compound  space group  case  method  remark  result  expt.
Hf2TiS3Se3  -  nanosheet, under an in-plane biaxial strain of +3%  HSE06  doubtful  electron affinity 4.96 eV  -
MgZnSe2  Cm  -2.4% uniaxial strain along [001]  PBEsol  -  harmonic mean of the directional hole effective masses 0.385 m_0; energy relative to the unstrained structure 2.422 meV per atom; σ (uniaxial, tension positive) -1.271 GPa  -
Mn4Hg3Pd  Im-3m  -  AM05  doubtful: it includes the strain energy of another functional's geometry  enthalpy of formation 0.23 eV per atom  -
Ca4BiAs  I4mm  under 2 GPa pressure  PBEsol  -  length of lattice vector a 4.561 angstrom; c lattice constant 16.12 angstrom; calculated density 4.400 g cm⁻³; nearest-neighbor distance averaged over all atoms 3.032 angstrom; shortest Ca–X distance (X in the first shell) 2.969 angstrom; maximum distance from Ca to its first-shell neighbors 3.804 angstrom  -
Mn4N  Pm-3m  +2.4% (111) biaxial strain  PBEsol  doubtful  atomic volume 10.3 Å³/atom  unstrained Mn4N (Pm-3m): volume = 11.57 Å³/atom (diffraction)
InTe  -  nanosheet, at the lattice parameters of InSe  PBEsol  -  frequency of the lowest Γ-point optical mode (negative values denote imaginary frequencies) 29.18 cm-1  -
Ba2TiPbO6  Amm2  +3% (001) biaxial strain  r2SCAN  -  atomic volume 15.2 Å³/atom  -
C15 SrIr2  -  -  PET-OMat-S (machine-learned potential)  -  frequency of the lowest Γ-point optical mode (negative values denote imaginary frequencies) -29.28 cm-1  -
Mg3O2S  P-3m1  -  WC  -  Debye temperature ΘD from the average sound velocity 719.2 K  -
In2GaAlSe6  R3  -  r2SCAN  -  enthalpy of formation -0.67 eV per atom  -
TaNbW5Mo  R3m  -1.6% (0001) biaxial strain  r2SCAN  -  perpendicular strain ε⊥ along the (0001) normal 1.676 %  -
C-type Sc2O3  -  -  MACE-MPA-0 (machine-learned potential)  -  enthalpy of formation -3.71 eV per atom  formation enthalpy = -1906.7 kJ/mol (298 K)
TmVO4  I41/amd  +1% uniaxial strain along [110]  PBE  -  atomic volume 13.4 Å³/atom  unstrained TmVO4 (I41/amd): volume = 12.66 Å³/atom (diffraction)
LaTiGa4  P6/mmm  -  PBE  -  density of states within about 0.2 eV of the Fermi energy 0.590 states/eV per atom  -
cubic CsPbI3  -  -  PBEsol  -  Voigt–Reuss–Hill shear modulus 7.46 GPa; Young's modulus (Voigt–Reuss–Hill average) 19.60 GPa; elastic constant C11 43.68 GPa; elastic constant C12 4.35 GPa; elastic constant C44 3.37 GPa  -
AlGaO3  R32  -  LDA  -  atomic volume 9.0 Å³/atom  -